First-principles data

[DFT-LDA] CGaMn2 MAX phase (P63/mmc, #194): theoretical band-gap energy = 0.0 eV
[r²SCAN+D3(BJ)] monoclinic Cl2V (C2/m, #12): average volume per atom = 21 Å^3/atom
[r²SCAN] tetragonal Ge3OsY (I4mm, #107) (remark: without LO-TO splitting): highest-frequency Γ mode without LO–TO splitting = 289 cm-1
[PET-OMat-S (machine-learned potential)] WCo3Al2 (P4/mmm): average volume per atom = 12 Å^3/atom
[r²SCAN] zincblende BeS (F-43m, #216), -1.5% biaxial strain parallel to (001) (remark: without LO-TO splitting): highest-frequency Γ mode without LO–TO splitting = 571 cm-1
[SevenNet-0 (machine-learned potential)] tetragonal AuSi2Ti (P4/mmm, #123) (remark: doubtful: it relaxed to a cell whose proportions differ from the given one's by over 8%): min. optical phonon freq. at Γ (imag. as negative) = 79.41 cm-1
[HSE] rhombohedral Cl6LuRb3 (R-3, #148): enthalpy of formation = -2.3 eV per atom
[HISS] Zr3C (C2/m): electronic density of states near the Fermi level (within about 0.4 eV) = 0.596 states/eV per atom
[HSE] monoclinic MoO4Zn, -1.5% axial strain in the [001] direction: cell parameter a = 4.727 angstrom, cell parameter along the b axis = 5.838 angstrom, cell length c = 4.782 angstrom, ρ = 5.672 g/cm^3, mean nearest-neighbor separation = 1.834 angstrom, shortest center-to-vertex distance in the O coordination polyhedron = 1.756 angstrom [experiment: MoO4Zn (P2/c): a = 4.698, b = 5.738, c = 4.896 Å (single crystal, 293 K, single-crystal X-ray diffraction, on the paper's own axes); unstrained MoO4Zn (P-1): density = 4.34 g/cm³]
[MACE-MPA-0 (machine-learned potential)] rutile O2Sn: average volume per atom = 13 Å^3/atom [experiment: volume = 11.92 Å³/atom (diffraction)]
[GGA-PBEsol] hexagonal Au3Ni (P63/mmc, #194): enthalpy of formation = 0.1 eV per atom
[SOGGA] tetragonal AuCaSbSr (I-4m2, #119): theoretical band-gap energy = 0.3 eV
[MACE-MPA-0+D3(BJ) (machine-learned potential)] In3Ga2P2Sb3 (R3m): min. optical phonon freq. at Γ (imag. as negative) = 22.29 cm-1
[HSE] hexagonal C2VW (P-6, #174): theoretical band-gap energy = 0.0 eV
[PET-OMAD-S (machine-learned potential)] orthorhombic Cu2Se2SiTe2Zn (Fmm2, #42) (remark: without LO-TO splitting): highest-frequency Γ mode without LO–TO splitting = 363 cm-1
[r²SCAN] rhombohedral BiNbO6Sr2 (R-3, #148): enthalpy of formation = -2.7 eV per atom